First-principles data

* Al3B4N7 (R3m), at 5 GPa: sX-LDA calculated smallest direct gap 5.175 eV
* tetragonal AlGaInBP4 (I-4, no. 82): DFT (r2SCAN) volume 19.0 Å³ per atom
* monoclinic ZnCu2SiSSe3 (Cm, no. 8): DFT-PBEsol (remark: doubtful) mean electronic relative permittivity 9.611, long-wavelength refractive index (mean over directions) 3.100
* orthorhombic Au2TlRbI4 (I222, no. 23): SevenNet-0 (machine-learned potential) formation energy -0.71 eV per atom
* monoclinic Bi5Ti2O12 (C2/m, no. 12): MACE-MPA-0 (machine-learned potential) (remark: without LO-TO splitting) highest zone-center phonon frequency 610 cm⁻¹
* Al6P5As (C222): DFT-PBEsol hole mass (harmonic mean over directions) 0.323 m_e, shear modulus (Hill average) 44.39 GPa, Young's modulus (Hill average) 113.3 GPa, Poisson's ratio (Hill average) 0.276, Vickers hardness (empirical estimate) 6.703 GPa
* monoclinic CdLi2SiSe2STe (Cm, no. 8), +2.4% biaxial (001) strain at constant perpendicular cell length: DFT-PBEsol energy relative to the unstrained cell 7.376 meV/atom, mean in-plane stress, positive in tension 1.963 GPa
* cubic PbZrBa2O6 (Fm-3m, no. 225), +0.5% [111] uniaxial strain: MS0 calculated band gap 2.50 eV
* orthorhombic Ga3P2As (Imm2, no. 44): MS0 volume 21.2 Å³ per atom
* cubic PbNiIrCd (F-43m, no. 216): DFT (r2SCAN) density of states within about 0.2 eV of the Fermi level 0.754 states/eV per atom, mean Fermi velocity 4.434 10⁵ m/s
* tetragonal ordered MnAl0.5In0.5 (P4/mmm, no. 123): RPA@PBEsol (remark: doubtful: it includes the strain energy of another functional's geometry) energy of mixing from MnAl and MnIn in the P4/mmm structure 80.87 meV/atom
* Sc4AsSbBi2 (P2/m): rev-vdW-DF2 density of states within about 0.2 eV of the Fermi level 0.206 states/eV per atom
* ScTiCo4 (F-43m): optB88-vdW density of states within about 0.2 eV of the Fermi level 1.119 states/eV per atom
* 2H-cuprous aluminate (P6_3/mmc, no. 194): DFT-PBEsol lowest optical phonon at the zone centre (negative if imaginary) 75.09 cm⁻¹, mean electronic relative permittivity 5.737, long-wavelength refractive index (mean over directions) 2.395, birefringence (extraordinary less ordinary index) -0.362 [expt.: CuAlO2 (R-3m): electronic permittivity = 5.1 (single crystal, in the basal plane, fit to refractive-index dispersion from interference fringes)]
* BaNb2O6 (C2/m), -2.4% uniaxial strain along [001], other dimensions held: hybrid DFT (HSE06) mean distance to the nearest neighbour 1.939 Å, shortest distance from O to its first shell of neighbours 1.792 Å, longest distance from O to its first shell of neighbours 2.176 Å
* tetragonal ordered Cd0.25Mg0.75O (P-4m2, no. 115): DFT-PBEsol formation energy -2.21 eV per atom